Simulation summary

Mg2Cd6Se4Te3S [Cm]
functional: GGA-PBEsol
hole mass (harmonic mean over directions): 0.270 m_e
energy of mixing from MgCd3Se2Te2 and MgCd3Se2S2 in the Pm structure: 8.148 meV/atom

θ-tantalum mononitride [P-6m2], (11-20) surface, t_film = 10.2 Å
functional: LDA (VWN)
remark: doubtful: it includes the strain energy of another functional's geometry
surface energy: 3.6 J/m2

LiAg2 [P2/m], (001) surface, 6.7 Å film
functional: DFT-LDA
mean distance to the nearest neighbour: 2.743 Å
distance between the film's outermost nuclei: 4.656 Å
shortest distance between two atoms: 2.743 Å

zinc-blende gallium(III) phosphide, (110) surface, t_film = 9.6 Å
functional: r²SCAN
remark: doubtful: it includes the strain energy of another functional's geometry
surface energy: 0.9 J/m2
experiment: surface energy = 1.9 J/m² (zinc-blende, (110) face)

Fe2STe [P21/m]
functional: DFT-LDA
remark: doubtful: it includes the strain energy of another functional's geometry
formation energy: -0.4 eV/atom

CsAs4F13 [I-4], neutral F vacancy (site 4 of 4), 36-atom cell
functional: HSE06@PBE
remark: doubtful
calculated widest gap near the Fermi level: 2.676 eV

monoclinic Mo₄S₃Se₂Te₃ [Cm], Bi-on-Te substitution (Bi_Te) (site 3 of 3), substitution level 1/6
functional: PET-MAD-S 1.6+D3(BJ) (machine-learned potential)
substitution energy: 0.9 eV

GaAl2N3 [Pm], In substituting for Ga (site 1 of 2), 1 in 4
functional: GGA-PBE
calculated widest gap near the Fermi level: 2.516 eV
calculated gap between filled and empty levels: 2.516 eV
experiment: GaAl2N3 (alloy, P63mc): band gap = 4.87 eV (film, optical transmittance and reflectance)

MnS [R-3m]
functional: GGA-PBE
largest spin moment on one atom: 4.042 μB
experiment: MnS (α, Fm-3m): ordered moment = 5 μB (for Mn, low temperature, neutron diffraction)

tetragonal Hf₂ZrTiO₈ [I-4], Si-on-Ti substitution (Si_Ti), substitution level 1/4
functional: GGA-PBE
lattice constant a: 5.032 Å
lattice constant c: 10.48 Å
mean distance from the doped site to its 4 nearest neighbours: 1.689 Å
change in volume per atom: -0.716 %

tetragonal yttrium tetraboride [P4/mbm], neutral missing Y atom (v_Y), supercell of 40 atoms, under yttrium-rich conditions
functional: rSCAN
remark: doubtful: it includes the strain energy of another functional's geometry
formation energy: 4.7 eV

triclinic TiV₂MoO₈ [P-1]
functional: HSE
calculated band gap: 0.0 eV